DFT results

According to hybrid DFT (HSE06), tetragonal AuAg (I41/amd) has a theoretical band gap Eg of 0.00 eV.

At the PET-OMAD-S (machine-learned potential) level, Ta3CN2 (Cm) shows a cell volume per atom of 10.8 Å3/atom.

At the OFR2 level, tetragonal YSnAs2 (P4/mmm) (remark: doubtful: it includes the strain energy of another functional's geometry) shows an alloy formation enthalpy from the Fm-3m parent compounds SnAs and YAs of 98.09 meV/atom.

At the rSCAN level, orthorhombic Ti2Mo2CN3 (Imm2) (remark: doubtful: it includes the strain energy of another functional's geometry) shows a heat of formation of -0.99 eV per atom.

Experimentally, KYS2 (R-3m) has a band gap of 4.01 eV (doped, band edge in photoluminescence excitation). According to DD-r2SCANH, rhombohedral KYS2 (R-3m) (-1% (11-20) biaxial strain) has a theoretical band gap Eg of 4.06 eV.

At the DFT (r2SCAN) level, trigonal In2Al4P5As (P3m1) shows a cell volume per atom of 22.6 Å3/atom.

According to DFT-PBEsol, trigonal Hf2CoPdGe2 (P3m1) has a heat of formation of -0.73 eV per atom.

According to DFT-PBEsol, VPtO4 (I41md) (remark: not the ground state) has an elastic Debye temperature θD of 513.9 K.

At the PET-OMAD-S (machine-learned potential) level, tetragonal ZrGa2Ge (I4/mmm) shows a K0 of 103 GPa.

Experiment gives S (R-3) a highest zone-centre phonon of 471 cm⁻¹ (183 K, Raman). At the r2SCAN+D3(BJ) level, cyclohexasulfur (elemental sulfur) (remark: without LO-TO splitting) shows a top zone-centre optical mode of 473 cm^-1.

At the r2SCAN+D3(BJ)-ATM level, triclinic Cs3La3Te2S4 (P1) (remark: doubtful: it includes the strain energy of another functional's geometry) shows an alloy formation enthalpy from the R3m parent compounds CsLaTe2 and CsLaS2 of 30.73 meV/atom.

According to PBEsol+SOC, rhombohedral Na3MnH6 (R-3) (-1.2% (11-20) biaxial strain) has a highest spin magnetic moment among all atomic sites of 2.091 μB and a maximum absolute site-resolved orbital moment m_orb of 0.042 μB.

At the SevenNet-0 (machine-learned potential) level, tetragonal Ba2MgS2BrCl (I4mm) shows a K0 of 33 GPa.

According to DFT-PBEsol, monoclinic Ir2RhTe3S6 (C2/m) has a density of states within about 0.4 eV of the Fermi energy of 0.313 states/eV per atom, an isotropic shear modulus μ (Hill approximation) of 11.32 GPa, an E_VRH of 32.77 GPa, a highest Γ-point phonon frequency of the simulation cell of 383.9 cm^-1, a Poisson's ratio (Voigt–Reuss–Hill average) of 0.447 and a longitudinal acoustic velocity (polycrystalline average) of 4.098 km s⁻¹.

At the DFT (r2SCAN) level, tetragonal BaSc2ZnSe5 (I4/mcm) (remark: doubtful) shows an effective mass of electrons of 0.50 m_0.

At the DFT-PBEsol level, tetragonal MnFeAl2 (P4/mmm) (-1% (100) biaxial strain) shows a theoretical band gap Eg of 0.00 eV.

At the r2SCAN+rVV10 level, orthorhombic Ba2Pt2SnSbGe4 (Amm2) shows a heat of formation of -0.71 eV per atom.

At the hybrid DFT (HSE06) level, monoclinic AgZnAlTe3 (Cm) shows an average nearest-neighbor distance at the 4-coordinate Zn site of 2.664 Å.

According to MACE-MPA-0 (machine-learned potential), tetragonal In2AlGaTe4 (I-42m) has a cell volume per atom of 33.0 Å3/atom.

Measurements on TeO2 (P41212) find a volume of 14.66 Å³/atom (diffraction). According to r2SCAN+D3(BJ), α-tellurium(IV) oxide (P41212) has a cell volume per atom of 14.7 Å3/atom.

According to DFT (r2SCAN), HgCd2Sn2Te5 (Imm2) has a ρ_calc of 7.266 g/cm³, a mean NN distance of 3.046 Å, a length of lattice vector a of 4.391 Å, a cell length b of 6.149 Å, a c lattice constant of 22.02 Å and an average nearest-neighbor distance at the 6-coordinate Cd site of 3.060 Å.

At the r2SCAN+rVV10 level, monoclinic WMo2STe3Se2 (Cm) (+1.5% (001) biaxial strain) shows an elastic strain energy of 5.899 meV/atom and an avg. in-plane stress (+ = tension) of 2.663 GPa.

According to BEEF-vdW, monoclinic ordered In0.75Ga0.25Sb (Pm) (remark: doubtful: it includes the strain energy of another functional's geometry) has a heat of formation of -0.09 eV per atom.

At the hybrid DFT (HSE06) level, cubic RhAsSe (P213) (under 10 GPa) shows a theoretical band gap Eg of 1.68 eV.